With HSE06 hybrid DFT, we obtain for orthorhombic Ga3In3As2P4 [No. 25] a computed band gap of 1.35 eV.
With optB88-vdW, we obtain for monoclinic ordered Hf0.5Ti2.5MoGa2 [No. 12] (+2.4% biaxial strain in the (001) plane) a computed band gap of 0.00 eV.
Calculations on monoclinic AgBS2 [No. 9] (at 4 GPa) with HSE06 hybrid DFT yield a computed band gap of 1.79 eV.
With HSE06 hybrid DFT, we obtain for KNaCaSn [F-43m] a computed band gap of 1.13 eV.
With HSE06 hybrid DFT, we obtain for cubic InNi4Zr [No. 216] a computed band gap of 0.00 eV.
Calculations on trigonal VMoS2Se2 [No. 156] with HSE06+D3(BJ) (remark: doubtful) yield a computed band gap of 0.32 eV.
With PBEsol+D3, we obtain for tetragonal BSi2Sb [No. 122] a computed band gap of 0.00 eV.
Calculations on Sr2Mg2HfScAu4 [C222] with r2SCAN meta-GGA yield a computed band gap of 0.00 eV.
Calculations on monoclinic InTlMgCl4 [No. 8] with DFT-LDA yield a computed band gap of 2.66 eV.
With HSE06 hybrid DFT, we obtain for trigonal ScRbGeCl6 [No. 149] (-2.25% biaxial strain in the (10-10) plane) a computed band gap of 4.41 eV.
Calculations on orthorhombic AlHf2N [No. 71] with HSE06 hybrid DFT yield a computed band gap of 0.00 eV.
With HSE06 hybrid DFT, we obtain for rhombohedral AlAgS2 [No. 166] (-1% biaxial strain in the (0001) plane) a computed band gap of 2.53 eV. Measurements on unstrained AlAgS2 (I-42d) find a band gap of 3.19 eV (single crystal, 300 K, thermoreflectance).
With HSE12, we obtain for tetragonal PdSrP [No. 109] (-1.5% uniaxial strain along [100], other dimensions held) a computed band gap of 0.00 eV.
Calculations on LiAgSc2S4 [I-4] with HSE06 hybrid DFT yield a computed band gap of 3.04 eV.
With HISS, we obtain for alpha-Pt2Si (+3.6% shear strain between [110] and [001]) a computed band gap of 0.00 eV.
Calculations on D019 Fe3Sn [P63/mmc] with HSE12 yield a computed band gap of 0.00 eV.
With r²SCAN+D3(BJ), we obtain for monoclinic ordered LiGaSe1.5Te0.5 [No. 5] (-2% biaxial strain in the (010) plane) a computed band gap of 2.52 eV.
Calculations on trigonal BiMnLaO6 [No. 149] with B1WC (remark: not the ground state) yield a computed band gap of 2.98 eV.
Calculations on trigonal Ti2Hf2P [No. 164] with WC yield a computed band gap of 0.00 eV.
With HSE06 hybrid DFT, we obtain for CuAl2-type NiTa2 (on the lattice of Ta2Si) a computed band gap of 0.00 eV. As measured, unstrained NiTa2 (C16, I4/mcm) has a band gap of 0 eV (a metal, no gap).
Calculations on monoclinic NbTaSr2O7 [No. 8] with DFT (PBEsol) yield a computed band gap of 4.20 eV.
Calculations on cubic GaTi6Si [No. 200] with HSE06 hybrid DFT yield a computed band gap of 0.00 eV.
Calculations on CrVO4-type VInO4 with PBEsol+DMFT yield a computed band gap of 3.88 eV.
Calculations on monoclinic ordered PbS0.25Te0.75 [No. 12] with MS1 yield a computed band gap of 0.79 eV.
With PBEsol+DMFT, we obtain for Rh2PtSn [P4/mmm] a computed band gap of 0.00 eV.
Calculations on rhombohedral ordered ZnZr0.5Ti0.5O3 [No. 146] with HSE06 hybrid DFT yield a computed band gap of 4.92 eV.
With optB88-vdW, we obtain for orthorhombic TiGe [No. 63] a computed band gap of 0.00 eV.
With PBEsol+U, we obtain for orthorhombic ordered Cd0.5Hg0.25Zn0.25S0.25Te0.75 [No. 38] a computed band gap of 0.00 eV.
Calculations on BaLa2TiO6 [R3] with HSE06 hybrid DFT yield a computed band gap of 5.01 eV.
With PBE0, we obtain for rock-salt KCl [Fm-3m] a computed band gap of 7.34 eV. Experiment gives it a band gap of 8.7 eV (rock salt, mostly low-temperature values).
Calculations on orthorhombic WBa2O5 [No. 62] with HSE06 hybrid DFT yield a computed band gap of 4.27 eV. Experiment gives it a band gap of 3.9 eV (powder, UV-vis diffuse reflectance).
With HSE06 hybrid DFT, we obtain for hexagonal LaCO3F [No. 189] (+3.6% shear strain between [0001] and [11-20]) a computed band gap of 6.84 eV.